Computed values

PBEsol predicts that Mg2Zn2SSe3 (P3m1) has a lowest zone-centre optic mode frequency (negative when imaginary) of 36.59 cm^-1.
MACE-MPA-0 (machine-learned potential) predicts that tetragonal PdNiRh4La2B2 (I4/mmm) has an E_form of -0.67 eV/atom.
PBEsol gives tetragonal Zr2N (I4_1/amd) an E_form of -1.38 eV/atom.
HSE06 gives cubic Ta (Im-3m) (-1.5% equibiaxial strain in (111)) a DOS within ~0.2 eV of EF of 1.079 states/eV per atom, a mean Fermi speed of 7.055 10⁵ m/s, an E_strained − E_unstrained of 7.737 meV per atom and an average of the two in-plane principal stresses (tension taken as positive) of -4.938 GPa.
rVV10 predicts that monoclinic Ga2In2S3Se (Cm) has an E_form of -0.62 eV/atom.
optB86b-vdW gives tetragonal TaHfN (P4/nmm) a calculated VBM–CBM gap of 0.00 eV.
MEAM (force field) gives PtNi5 (P-6m2) (remark: without LO-TO splitting) a highest Γ-point phonon frequency of 293 cm^-1.
r2SCAN gives trigonal Cu3Mg3S4Te2 (P3m1) a density of 3.982 g/cm3, a nearest-neighbor distance averaged over all atoms of 2.392 Å, a lattice parameter a of 3.902 Å, a c of 20.46 Å and an average distance from the Cu site to its 4 nearest neighbors of 2.347 Å.
r2SCAN+D3(BJ) gives orthorhombic Cd2BeS2Se (Imm2) a directionally averaged hole effective mass (harmonic mean) of 0.397 m_0.
r2SCAN gives tetragonal InSc2LaN4 (I4/mmm) (at the lattice parameters of YSc2InN4) a nearest-neighbor distance averaged over all atoms of 2.282 Å and an average distance from the La site to its 6 nearest neighbors of 2.363 Å.
r2SCAN+SOC gives cubic Cu2LaMg (Fm-3m) (+2.4% equibiaxial strain in (111)) (remark: doubtful) an E_strained − E_unstrained of 2.121 meV per atom.
r2SCAN predicts that monoclinic Ba6SSe3Te2 (C2/m) (remark: doubtful) has an electron effective mass m* of 0.41 m_0.
WC gives tetragonal TaBiO4 (I4_1/a) a cell volume per atom of 13.4 Å^3/atom. Experimentally, TaBiO4 (Pnna) has a volume of 13.72 Å³/atom (diffraction).
r2SCAN50 gives trigonal ordered Cd0.625Hg0.375S (P3m1) (-3% equibiaxial strain in (0001)) a calculated Eg^dir of 3.633 eV.
PBEsol gives monoclinic Au3Na2CsBr6 (C2/m) an ε∞ (isotropic average) of 2.930 and a polarization-averaged long-wavelength refractive index of 1.712.
PBEsol predicts that orthorhombic Al5As3Se3 (Pmm2) (remark: doubtful) has an ε∞ (isotropic average) of 7.730 and a polarization-averaged long-wavelength refractive index of 2.780.